Within PBE+D3(BJ), WSSe in P-3m1, #164 is found to have a calculated smallest direct gap of 1.770 eV. As measured, WSSe (alloy, P63/mmc) has an optical gap of 1.77 eV (1 layer, micro-photoluminescence peak).

RbAgI2 in P-3m1, #164 (at 2 GPa) was studied in HSE06 hybrid DFT, where its calculated smallest direct gap equals 3.654 eV.

Within HSE06@PBE, CdZnSeTe in Pmm2, #25 (+2% biaxial strain in the (001) plane) is found to have a calculated smallest direct gap of 1.543 eV.

Within GLLB-SC, ScBiAl2O6 in R3 (-0.8% uniaxial strain along [1-100]) is found to have a calculated smallest direct gap of 5.250 eV.

Within B3LYP, Zr2TiSiO8 in I-4m2, #119 (+1% biaxial strain in the (001) plane) is found to have a calculated smallest direct gap of 5.455 eV.

t-hafnium dioxide (-1% biaxial strain in the (001) plane) was studied in DFT (PBE), where its calculated smallest direct gap equals 4.815 eV. As measured, unstrained HfO2 (monoclinic, P21/c) has a smallest direct gap of 5.61 eV (powder, 300 K, diffuse reflectance).

Al2BN3 in P63mc, #186 was studied in mBJ, where its calculated smallest direct gap equals 5.593 eV.

Within GW (G0W0@LDA), LiMgP in P4/nmm, #129 is found to have a calculated smallest direct gap of 2.643 eV.